Calculations on Ca<sub>3</sub>GeO in No. 62 with r2SCAN yield a κ<sub>L</sub> along the highest-κ direction at 300 K (r2SCAN, BTE) of 2.98 W/m-K.
With r2SCAN, we obtain for 3C-BaRuO<sub>3</sub> a rigidity modulus of 100 GPa and a Young's modulus of elasticity of 252 GPa.
With AMSET without the carriers' screening of phonons (r²SCAN's bands fitted to HSE06's, with spin-orbit coupling), we obtain for Ag<sub>2</sub>TeS<sub>3</sub> in No. 9 a μ<sub>e</sub> (AMSET, 600 K) of 10 cm² V⁻¹ s⁻¹, a peak n-type thermoelectric power factor S²σ at 600 K from AMSET of 9.4 μW/(cm K²), an AMSET thermopower at n = 10¹⁹ cm⁻³ and T = 600 K of -439 uV/K, a maximum figure of merit zT under electron doping at 600 K using an assumed lattice thermal conductivity of 0.46, an AMSET electron mobility along the second-best axis at 600 K of 12 cm² V⁻¹ s⁻¹ and a 1/τ<sub>POP</sub> (electrons, pure crystal, 600 K) of 173.1 per ps.
With r2SCAN, we obtain for La2LuSe3 in P-3m1 a rigidity modulus of 37 GPa and a Young's modulus of elasticity of 96 GPa.
With linear response in r²SCAN, we obtain for Ti3GeO in Cmcm an electron-phonon mass enhancement parameter λ of 0.43.
With Boltzmann equation in r²SCAN, with Zr's mass set to 178.5, we obtain for Zr<sub>3</sub>SiO<sub>8</sub> in No. 215 (temperature: 300, mass of: Zr, mass: 178.5) a κ<sub>l</sub>,avg (300 K, BTE, r2SCAN, mass of one element modified) of 7.23 W/m-K, a largest eigenvalue of κ<sub>lat</sub> (r2SCAN, phonon BTE, T = 300 K, one element's mass altered) of 7.23 W/m-K, a κ<sub>lat</sub> along the lowest-conductivity axis (T = 300 K, BTE, r²SCAN, mass of one atomic species changed) of 7.23 W/m-K, a ratio of maximum to minimum directional lattice thermal conductivity at 300 K from the Boltzmann transport equation with r2SCAN and an altered atomic mass for one element of 1.00, an isotopically pure average lattice thermal conductivity at 300 K (r2SCAN, BTE, one element's mass changed) of 7.33 W/m-K and a mean fractional linewidth ⟨Γ/ω⟩ at T = 300 K from the phonon BTE (r2SCAN, one element assigned a different mass) of 1.65 %.
Calculations on ZnInGaTe<sub>4</sub> in No. 82 with r²SCAN+rVV10 yield a theoretical electronic band gap of 1.44 eV.
With r2SCAN, we obtain for NiNb<sub>3</sub>S<sub>6</sub> in No. 182 a ΔE<sub>f</sub> of -1.19 eV atom⁻¹.
Calculations on Ge(SeO3)2 in P21/c with HSE06+D3 yield a ΔE<sub>f</sub> of -1.08 eV atom⁻¹.
As measured, Nb2O5 (C2/m) has a volume of 14.64 Å³/atom (diffraction). Calculations on R-Nb<sub>2</sub>O<sub>5</sub> in No. 12 with r²SCANh yield a V/N of 13.9 Å3/atom.
Calculations on Pb<sub>4</sub>La<sub>2</sub>O<sub>7</sub> in No. 2 with r²SCAN+rVV10 yield a bulk modulus B of 33 GPa.
Calculations on Ruddlesden-Popper Ba<sub>2</sub>ZrO<sub>4</sub> with HSE06 yield a lattice contribution to the thermal conductivity at 300 K, maximum over all directions (Boltzmann transport, HSE06) of 3.52 W/m-K.
With r2SCAN, we obtain for the (001) surface plane of AgCuCdSiTe<sub>4</sub> in No. 82 (remark: may be polar) a surface energy of 0.45 J/m^2.
With HSE06, we obtain for CsK(ClO4)2 in R-3m a theoretical electronic band gap of 7.88 eV.
With r2SCAN, we obtain for BaNbS<sub>3</sub> in No. 221 a net spin moment of 0.03 μB per atom.
With HSE06, we obtain for Ba<sub>2</sub>HfO<sub>4</sub> in No. 139 a theoretical smallest direct gap of 5.05 eV.